Simulation summary

Task: estimate the r2SCAN+D3(BJ) result for triclinic AlLuBr₂Cl₄ (P1, triclinic).
Answer: highest zone-centre vibration of the computed cell 355.9 cm⁻¹ and energy of mixing from LuAlCl6 and LuAlBr6 in the C2 structure 2.101 meV/atom

Task: estimate the MACE-MPA-0 (machine-learned potential) result for Hf2Sn (Fmmm).
Answer: highest zone-centre vibration of the computed cell 120.2 cm⁻¹

Task: estimate the r²SCAN result for orthorhombic Ga₃SbN₂ (Cmc2₁, orthorhombic).
Answer: highest zone-centre vibration of the computed cell 580.9 cm⁻¹ and energy of mixing from GaN and GaSb in the P63mc structure 327.1 meV/atom

Q: What does GGA-PBEsol give for monoclinic CsHSe (P2₁/m, monoclinic)?
A: The highest zone-centre vibration of the computed cell is 2289 cm⁻¹.

Q: What does r2SCAN+rVV10 give for monoclinic AlSiS (C2/m, monoclinic)?
A: The highest zone-centre vibration of the computed cell is 527.0 cm⁻¹.

Q: What does r2SCAN+rVV10 give for 2H-CrS₂ (P6₃/mmc, hexagonal)?
A: The highest zone-centre vibration of the computed cell is 521.9 cm⁻¹.

Q: What does r²SCAN give for hexagonal Ga₄PN₃ (P6₃mc, hexagonal)?
A: The highest zone-centre vibration of the computed cell is 629.8 cm⁻¹ and the energy of mixing from GaN and GaP in the P63mc structure is 165.0 meV/atom.

Task: estimate the r²SCAN result for monoclinic KCs₃RbF₅ (Cm, monoclinic).
Answer: highest zone-centre vibration of the computed cell 225.3 cm⁻¹ and energy of mixing from RbK4F5 and RbCs4F5 in the C2/m structure 11.68 meV/atom

Task: estimate the DFT-LDA result for tetragonal ZnBeSe₂ (P4̄m2, tetragonal).
Answer: highest zone-centre vibration of the computed cell 525.6 cm⁻¹ and energy of mixing from ZnSe and BeSe in the F-43m structure 24.25 meV/atom

Task: estimate the HSE06+D3(BJ) result for orthorhombic GeSSe (Cmmm, orthorhombic).
Answer: highest zone-centre vibration of the computed cell 444.5 cm⁻¹

Task: estimate the r2SCAN+D3(BJ) result for triclinic AuAsSe₄ (P1̄, triclinic).
Answer: highest zone-centre vibration of the computed cell 316.4 cm⁻¹

Task: estimate the HSE result for triclinic GaInAg₂SSe₃ (P1, triclinic).
Answer: highest zone-centre vibration of the computed cell 328.2 cm⁻¹ and energy of mixing from Ag2In2SSe3 and Ag2Ga2SSe3 in the C2 structure 0.581 meV/atom

Q: What does HSE give for monoclinic K₂CsH₆N₃ (Cm, monoclinic)?
A: The highest zone-centre vibration of the computed cell is 3499 cm⁻¹.

Task: estimate the GGA-PBEsol result for tetragonal MnAu₂GeS₄ (I4̄, tetragonal) (using the Ag₂MnGeS₄ cell parameters).
Answer: highest zone-centre vibration of the computed cell 354.0 cm⁻¹ and largest spin moment on one atom 3.958 μB

Task: estimate the r²SCAN result for orthorhombic Ti₂CdO₅ (Cmcm, orthorhombic).
Answer: highest zone-centre vibration of the computed cell 970.2 cm⁻¹

Task: estimate the PET-OMat-S (machine-learned potential) result for tetragonal WSe₂ (P4₂/mnm, tetragonal).
Answer: highest zone-centre vibration of the computed cell 283.1 cm⁻¹

Task: estimate the SevenNet-l3i5 (machine-learned potential) result for cubic TiC.
Answer: highest zone-centre vibration of the computed cell 661.3 cm⁻¹

Q: What does GGA-PBEsol give for Zn2Sn2BiP2As (C2)?
A: The highest zone-centre vibration of the computed cell is 307.2 cm⁻¹ and the energy of mixing from Zn2Sn2P3As and Zn2Sn2Bi3As in the C2 structure is 34.93 meV/atom.

Task: estimate the rVV10 result for orthorhombic GeCl₂ (Pnma, orthorhombic) (remark: doubtful: it relaxed to a cell whose proportions differ from the given one's by over 8%).
Answer: highest zone-centre vibration of the computed cell 420.4 cm⁻¹

Q: What does HSE give for tetragonal GaAlNi₄Zr₄Sb₂ (I4̄, tetragonal)?
A: The highest zone-centre vibration of the computed cell is 327.6 cm⁻¹ and the energy of mixing from Zr2Ni2GaSb and Zr2Ni2AlSb in the I-42d structure is 0.196 meV/atom.

Q: What does HSE give for KBrCl2 (R-3m)?
A: The highest zone-centre vibration of the computed cell is 282.3 cm⁻¹ and the energy of mixing from KBr3 and KCl3 in the R-3m structure is -89.53 meV/atom.

Q: What does r²SCAN give for rhombohedral HfSnO₃ (R3c, rhombohedral) (using the ZnHfO₃ cell parameters)?
A: The highest zone-centre vibration of the computed cell is 994.5 cm⁻¹.

Task: estimate the r²SCAN result for B2 RuAl (Pm3̄m, cubic).
Answer: highest zone-centre vibration of the computed cell 342.8 cm⁻¹, Poisson's ratio (Hill average) 0.275, longitudinal speed of sound in a polycrystal 6.889 km/s, transverse speed of sound in a polycrystal 3.836 km/s and elastic Debye temperature 537.2 K
In experiments on it, the Poisson's ratio is 0.28 (polycrystal, experimental column of Table 8).

Task: estimate the PET-MAD-S 1.6+D3(BJ) (machine-learned potential) result for monoclinic InK₄I₄Br (Cm, monoclinic).
Answer: highest zone-centre vibration of the computed cell 127.3 cm⁻¹ and energy of mixing from K4InBr5 and K4InI5 in the I4/m structure 4.501 meV/atom

Q: What does r²SCAN give for tetragonal Sc₃CaBa₄Sb₄ (I4̄2m, tetragonal)?
A: The highest zone-centre vibration of the computed cell is 225.4 cm⁻¹.

Task: estimate the PET-MAD-S 1.6 (machine-learned potential) result for tetragonal YLaSb (P4/nmm, tetragonal).
Answer: highest zone-centre vibration of the computed cell 178.3 cm⁻¹

Task: estimate the r²SCAN result for triclinic ZnAg₂SiSeS₃ (P1, triclinic).
Answer: highest zone-centre vibration of the computed cell 490.9 cm⁻¹ and energy of mixing from Ag2ZnSiSe4 and Ag2ZnSiS4 in the I-4 structure 3.249 meV/atom

Q: What does GGA-PBEsol give for tetragonal Al₄PtNi (P4/mmm, tetragonal) (remark: doubtful)?
A: The highest zone-centre vibration of the computed cell is 361.3 cm⁻¹.

Task: estimate the HSE result for monoclinic Zn₂HgCdTeSe₃ (Cm, monoclinic).
Answer: highest zone-centre vibration of the computed cell 192.1 cm⁻¹ and energy of mixing from CdHgZn2Se4 and CdHgZn2Te4 in the P-42m structure 13.63 meV/atom

Task: estimate the rVV10 result for rhombohedral Zr₂HfSe₆ (R3̄, rhombohedral).
Answer: highest zone-centre vibration of the computed cell 226.4 cm⁻¹

Q: What does MACE-MPA-0 (machine-learned potential) give for PdPt3B2 (Pm)?
A: The highest zone-centre vibration of the computed cell is 618.8 cm⁻¹ and the energy of mixing from Pd2B and Pt2B in the Pnnm structure is -14.76 meV/atom.

Task: estimate the PET-OMat-S (machine-learned potential) result for Ta3Ag2 (Fmmm).
Answer: highest zone-centre vibration of the computed cell 175.4 cm⁻¹